WMo2Si6 (C222), -4.5% uniaxial strain along [010]; DFT-PBE (remark: without LO-TO splitting); highest phonon wavenumber at q = 0 (without LO–TO splitting) 453 cm⁻¹
SnP3 (R-3m); PET-OMat-S (machine-learned potential) (remark: without LO-TO splitting); highest phonon wavenumber at q = 0 (without LO–TO splitting) 392 cm⁻¹
cubic GaSb; PBE+SOC (remark: without LO-TO splitting); highest phonon wavenumber at q = 0 (without LO–TO splitting) 210 cm⁻¹ [experimental value: highest zone-centre phonon = 226 cm⁻¹ (by Raman scattering, on a bulk sample)]
La2ScIn9 (P-3m1); SevenNet-l3i5 (machine-learned potential) (remark: without LO-TO splitting); highest phonon wavenumber at q = 0 (without LO–TO splitting) 124 cm⁻¹
beta-tin Si (I41/amd, No. 141); DFT-PBE (remark: without LO-TO splitting); highest phonon wavenumber at q = 0 (without LO–TO splitting) 332 cm⁻¹ [experimental value: Si (diamond cubic, Fd-3m): highest zone-centre phonon = 520 cm⁻¹ (single crystal, micro-Raman)]
cubic TiMg4SiO8 (F-43m, No. 216); MACE-MPA-0 (machine-learned potential) (remark: without LO-TO splitting); highest phonon wavenumber at q = 0 (without LO–TO splitting) 783 cm⁻¹
SbAs (R3m), +4.5% shear strain between [11-20] and [0001]; SevenNet-l3i5 (machine-learned potential) (remark: without LO-TO splitting); highest phonon wavenumber at q = 0 (without LO–TO splitting) 190 cm⁻¹
monoclinic As3Sb (Pm, No. 6), under 0.5 GPa; DFT-PBEsol (remark: without LO-TO splitting); highest phonon wavenumber at q = 0 (without LO–TO splitting) 212 cm⁻¹
BaTaO3 (Pm-3m), -1.5% biaxial strain in the (111) plane; PET-OMAD-S (machine-learned potential) (remark: without LO-TO splitting); highest phonon wavenumber at q = 0 (without LO–TO splitting) 592 cm⁻¹
trigonal TiSi5C6 (P3m1, No. 156); DFT-PBE (remark: without LO-TO splitting); highest phonon wavenumber at q = 0 (without LO–TO splitting) 886 cm⁻¹
orthorhombic Ni4Co2PtMn (Pmm2, No. 25); PET-OMat-S (machine-learned potential) (remark: without LO-TO splitting); highest phonon wavenumber at q = 0 (without LO–TO splitting) 267 cm⁻¹
cubic Al12Ta (Im-3, No. 204); DFT-PBEsol (remark: without LO-TO splitting); highest phonon wavenumber at q = 0 (without LO–TO splitting) 336 cm⁻¹
monoclinic PtHfS4 (P2/m, No. 10), (100) plane strained biaxially by +2%, remaining dimensions unchanged; vdW-DF-C09 (remark: without LO-TO splitting); highest phonon wavenumber at q = 0 (without LO–TO splitting) 340 cm⁻¹
rhombohedral Ga3ScCdMgO8 (R3m, No. 160); SevenNet-l3i5 (machine-learned potential) (remark: without LO-TO splitting); highest phonon wavenumber at q = 0 (without LO–TO splitting) 671 cm⁻¹
trigonal SnCdPbH2 (P3m1, No. 156); vdW-DF-cx (remark: without LO-TO splitting); highest phonon wavenumber at q = 0 (without LO–TO splitting) 1311 cm⁻¹
Au5Ga (R32); MACE-MPA-0 (machine-learned potential) (remark: without LO-TO splitting); highest phonon wavenumber at q = 0 (without LO–TO splitting) 133 cm⁻¹